Simulation summary

We ran r2SCAN on Cs₂MgI₂Cl₂ (I4/mmm) (-2.25% uniaxial strain along [100], other dimensions held) and found that its energy relative to the unstrained cell is 1.912 meV/atom and its uniaxial stress, positive in tension is -0.752 GPa.

When Mg₆SO₃Se₂ (P1) is calculated with PBEsol, the calculated smallest direct gap is 1.766 eV.

We ran PBEsol on FrLiHgTeSe (C2221) (remark: doubtful) and found that its static permittivity is 14.

When ScSbSe (I4/mmm) is calculated with PET-OMat-S (machine-learned potential), the shear modulus (Hill average) is 32.48 GPa, the Young's modulus (Hill average) is 84.24 GPa, the elastic constant C11 is 122.4 GPa, the elastic constant C12 is 72.59 GPa, the elastic constant C13 is 25.17 GPa and the elastic constant C33 is 134.3 GPa.

When mercury(II) metavanadate (HgV₂O₆) (C2/m) is calculated with HSE06, the volume is 15 Å³ per atom. As measured, HgV2O6 (Pbca) has a volume of 11.69 Å³/atom (293 K, diffraction).

We ran PET-OMat-S (machine-learned potential) on Ca₂ScAg₃ (P4/mmm) and found that its lowest optical phonon at the zone centre (negative if imaginary) is 53.37 cm⁻¹.

We ran PBEsol on MgGeP2 (I-42d) and found that its volume is 22 Å³ per atom.

When Cs₂MgC₂O₆ (R-3m) is calculated with HSE06, the calculated smallest direct gap is 4.809 eV.

We ran PBEsol+DMFT on Ca₂MgCrO₆ (I4/m) and found that its largest lasting moment of a d shell in the paramagnet is 0.000 μB and its largest instantaneous moment of a d shell is 1.708 μB.

When AuZn2AlTe4 (I-42m) is calculated with r2SCAN (remark: doubtful: two programs disagree under PBEsol), the mean lattice thermal conductivity at 300 K is 1.548 W/(m K), the lattice thermal conductivity across the c axis at 300 K is 1.661 W/(m K) and the mean lattice thermal conductivity at 300 K with a single isotope of each element is 1.565 W/(m K).

When YScGaN3 (P3m1) is calculated with LDA, the mean electron mass is 0.34 electron masses.

When SrRhGe₃ (I4mm) is calculated with PBEsol, the volume is 20 Å³ per atom.

When NaScAg₂Cl₆ (R3) (+0.75% biaxial strain in the (0001) plane) is calculated with DD-RSH-CAM, the calculated smallest direct gap is 6.309 eV.

When Cd₃ZnSe₃Te (Cm) (+0.75% uniaxial strain along [100]) is calculated with Stillinger-Weber (force field), the volume is 28 Å³ per atom.

We ran HSE06 on Ir₅Ni (P4/mmm) and found that its density of states within about 0.2 eV of the Fermi level is 0.664 states/eV per atom.

When Zr₂NiPb (P2₁/m) (on the lattice of Zr2NiGe) is calculated with MACE-MPA-0 (machine-learned potential) (remark: without LO-TO splitting), the top optical phonon is 250 cm⁻¹.